| crystal | space group | case | method | remark | result | measured |
|---|---|---|---|---|---|---|
| chalcopyrite CuGaSe2 | - | - | PET-OMat-S (machine-learned potential) | - | volume per atom 22.6 A^3/atom | volume 21.76 Å³/atom (293 K, diffraction) |
| NaGeO6I | #149 | -3% biaxial strain in the (0001) plane | HSE06 | - | calculated smallest direct gap 5.441 eV; strain energy 25.56 meV/atom; direction-averaged in-plane stress σip (positive for tension) -11.15 GPa | - |
| V6PdSb | #200 | - | PBEsol+SOC | - | net spin moment 0.19 μ_B/atom | - |
| RbBeP | #194 | - | r2SCAN | - | lowest zone-center optical phonon frequency (negative if imaginary) 59.18 cm⁻¹; isotropic average of the lattice thermal conductivity tensor at room temperature 12.81 W/m·K; phonon thermal conductivity perpendicular to the c-axis at room temperature 16.89 W/m·K; c-axis phonon thermal conductivity κph at room temperature 4.653 W/m·K; mean κ_lat of the monoisotopic crystal at room temperature 12.86 W/m·K | - |
| ordered TaSnS3.5Se0.5 | #156 | -1.5% uniaxial strain along [11-20] | r²SCAN+SOC | - | N(E) within ~0.4 eV of EF 0.295 states/eV per atom | - |
| ordered In0.5Ga0.5As | #8 | +1.5% biaxial strain in the (001) plane | HSE06 | - | calculated smallest direct gap 0.579 eV | unstrained In0.5Ga0.5As (alloy, F-43m): band gap 0.75 eV |
| Ta4Nb3 | #191 | -2.4% biaxial strain in the (0001) plane | MACE-MPA-0 (machine-learned potential) | without LO-TO splitting | highest Γ-point phonon frequency 345 cm⁻¹ | - |
| Ta4InC2P | P-6m2 | - | MACE-MPA-0 (machine-learned potential) | - | lowest zone-center optical phonon frequency (negative if imaginary) 58.31 cm⁻¹ | - |
| ordered CsAsTe0.5S0.5Se2 | #1 | - | LDA | doubtful: it includes the strain energy of another functional's geometry | formation enthalpy -0.43 eV/atom | - |
| Ta3Ni2 | #139 | - | r2SCAN | - | N(E) within ~0.4 eV of EF 0.732 states/eV per atom | - |
| scheelite LuVO4 | - | - | mBJ | - | calculated smallest direct gap 3.351 eV | LuVO4 (I41/amd): band gap 3.79 eV (normal-incidence reflectance maximum) |
| HfGeO4 | #65 | - | GW (G₀W₀@r²SCAN) | - | calculated smallest direct gap 3.718 eV | - |